Simulation summary

r²SCAN run on trigonal Mn-Rh-Ga compound MnRhGa (#156) finished: crystal density = 9.10 g/cm³, energy above the convex hull of competing phases = 32 meV per atom, atomization energy per atom = 4.36 eV atom⁻¹, electronic DOS g(EF) = 0.26 per eV per atom
r²SCAN run on cubic iron nickel silicide FeNiSi (#216) finished: compression modulus = 159 GPa
r²SCAN run on hexagonal Sc-Ir compound ScIr2 (#194) finished: mean atomic volume = 16.6 Å3/atom; vs expt.: ScIr2 (Fd-3m): volume = 16.53 Å³/atom (diffraction)
r²SCAN run on monoclinic copper gallium oxide CuGa3O6 (#8) finished: mean atomic volume = 10.4 Å3/atom
r²SCAN run on Ag2HfGeO5 (P4/nmm) finished: net magnetic moment μ = 0.00 μB/atom
r²SCAN+rVV10 run on ZnIn2Te4 (I-42m) finished: crystal density = 5.69 g/cm³, atomization energy per atom = 2.90 eV atom⁻¹; vs expt.: ZnIn2Te4 (chalcopyrite type): density = 5.825 g/cm³ (X-ray density)
r²SCAN run on MnO2 (P-31m) finished: largest atom-resolved magnetic moment = 2.41 μ_B, volume magnetization μ0M = 0.00 T, energy advantage of parallel spin alignment over the best alternative arrangement = -67 meV per magnetic atom; vs expt.: MnO2 (rutile, P42/mnm): ordered moment = 2.34 μB (for Mn, neutron scattering)
r²SCAN+rVV10 run on orthorhombic Fe-Ni-Bi compound FeNi2Bi (#53) finished: mean atomic volume = 17.3 Å3/atom
r²SCAN run on orthorhombic Ru3FeCaKP4 (#25) finished: crystal density = 5.24 g/cm³, energy above the convex hull of competing phases = 27 meV per atom, atomization energy per atom = 4.80 eV atom⁻¹, electronic DOS g(EF) = 0.29 per eV per atom
GGA-PBEsol run on orthorhombic cadmium polonide(010) surface (#58) finished: ionization potential = 5.03 eV
r²SCAN+rVV10 run on trigonal sodium lithium magnesium telluride NaLiMgTe2 (#156) finished: G-modulus = 15 GPa, modulus of elasticity in tension = 38 GPa
PBEsol+DMFT at 600 K with a fixed double counting, paramagnetic run on L21 Co2ScSi, double counting: fixed, bands: pbesol, kelvin: 600 finished: DMFT gap in the paramagnetic phase = 0.0 eV, correlation-induced mass enhancement calculated with DMFT = 1.81, γ per formula unit (DMFT) = 28.4 mJ/(mol K²), largest PM-state long-lived site magnetic moment along one axis calculated with DMFT = 0.39 μ_B, largest equal-time local moment along one axis in DMFT = 1.41 μ_B